FePd (iron palladium) (space group R3̄m, #166), (112̄0) slab, thickness t = 6.8 Å by DFT (LDA) → density of states within about 0.2 eV of the Fermi level 1.054 states/eV per atom, spin polarisation near the Fermi level -56.46 %, largest spin moment on one atom 3.182 μB
TiSi (titanium monosilicide) (space group Cmmm, #65) by DFT (PBE) → density of states within about 0.2 eV of the Fermi level 0.598 states/eV per atom
Mg3Cd, (0001) film, about 10 Å thick by WC → density of states within about 0.2 eV of the Fermi level 0.493 states/eV per atom
zirconium titanium carbide ZrTiC₂ (space group Pmmn, #59) by DFT (PBE) → density of states within about 0.2 eV of the Fermi level 0.149 states/eV per atom
TaNbC2, (110) film, about 11 Å thick ({100} on the underlying cubic axes), with W for the outermost Nb by PW91 (remark: doubtful) → density of states within about 0.2 eV of the Fermi level 0.354 states/eV per atom
B1 tantalum carbide, (110) slab, thickness t = 15.7 Å by DFT (LDA) → density of states within about 0.2 eV of the Fermi level 0.336 states/eV per atom
Co (cobalt) (space group Fm3̄m, #225), (111) slab, thickness t = 6.1 Å by optB88-vdW → density of states within about 0.2 eV of the Fermi level 1.347 states/eV per atom, spin polarisation near the Fermi level -78.19 %, largest spin moment on one atom 1.673 μB
TiGeSb (space group P4/nmm), (100) surface, 7.4 Å film by DFT (LDA) → density of states within about 0.2 eV of the Fermi level 0.753 states/eV per atom
PdNiSi2 (space group Pmm2), (110) surface, 11.4 Å film by DFT (r2SCAN) → density of states within about 0.2 eV of the Fermi level 0.226 states/eV per atom
A15 tantalum by DFT (PBEsol) → density of states within about 0.2 eV of the Fermi level 0.989 states/eV per atom
monoclinic cobalt monogermanide by DFT (LDA) → density of states within about 0.2 eV of the Fermi level 0.528 states/eV per atom
FeB (iron monoboride) (space group Cmcm, #63) by DFT (r2SCAN) → density of states within about 0.2 eV of the Fermi level 0.523 states/eV per atom, mean Fermi velocity 3.798 10⁵ m/s, spin polarisation near the Fermi level -46.32 %, largest spin moment on one atom 1.867 μB [experiment: FeB (Pnma): ordered moment 1.1 μB (for Fe, 4 K, magnetisation)]
TaSe₂ (tantalum diselenide) (space group P6₃/mmc, #194), two-dimensional structure, layer count 1 by optB88-vdW → density of states within about 0.2 eV of the Fermi level 0.828 states/eV per atom
Ga2CO (space group P3m1) by BLYP → density of states within about 0.2 eV of the Fermi level 0.131 states/eV per atom
TiGeSi (space group C2/c), (010) surface, 4.2 Å film by DFT (PBE) → density of states within about 0.2 eV of the Fermi level 0.769 states/eV per atom
Ti₃CN₂ (space group I4/mmm, #139), (001) slab, thickness t = 6.4 Å by DFT (PBE) → density of states within about 0.2 eV of the Fermi level 0.329 states/eV per atom
La-Pb compound La₃Pb₇ (space group Cmmm, #65), (010) slab, thickness t = 13.0 Å by DFT (LDA) (remark: doubtful) → density of states within about 0.2 eV of the Fermi level 0.488 states/eV per atom
lanthanum ruthenium phosphide LaRu₂P₂ (space group I4/mmm, #139) by DFT (LDA) → density of states within about 0.2 eV of the Fermi level 0.500 states/eV per atom
Mg-Sc-Al compound MgSc₂Al, (110) surface slab, roughly 7 Å in thickness, outermost Mg sites occupied by Zn by DFT (PBEsol) → density of states within about 0.2 eV of the Fermi level 0.950 states/eV per atom
Sc2SeTe2 (space group R-3m) by DFT (LDA) → density of states within about 0.2 eV of the Fermi level 0.129 states/eV per atom
alpha-zirconium monosilicide, (100) slab, thickness t = 3.5 Å by DFT (PBE) → density of states within about 0.2 eV of the Fermi level 0.874 states/eV per atom
SiPb (space group P63mc), (10-10) surface, 11.5 Å film by DFT (PBE) → density of states within about 0.2 eV of the Fermi level 0.107 states/eV per atom
TiSb₂ (titanium diantimonide) (space group I4/mcm, #140), (101) slab, thickness t = 4.3 Å by DFT (LDA) → density of states within about 0.2 eV of the Fermi level 0.982 states/eV per atom
Ag-Cd compound Ag₃Cd (space group P6₃/mmc, #194), (0001) slab, thickness t = 9.5 Å by DFT (PBEsol) → density of states within about 0.2 eV of the Fermi level 0.441 states/eV per atom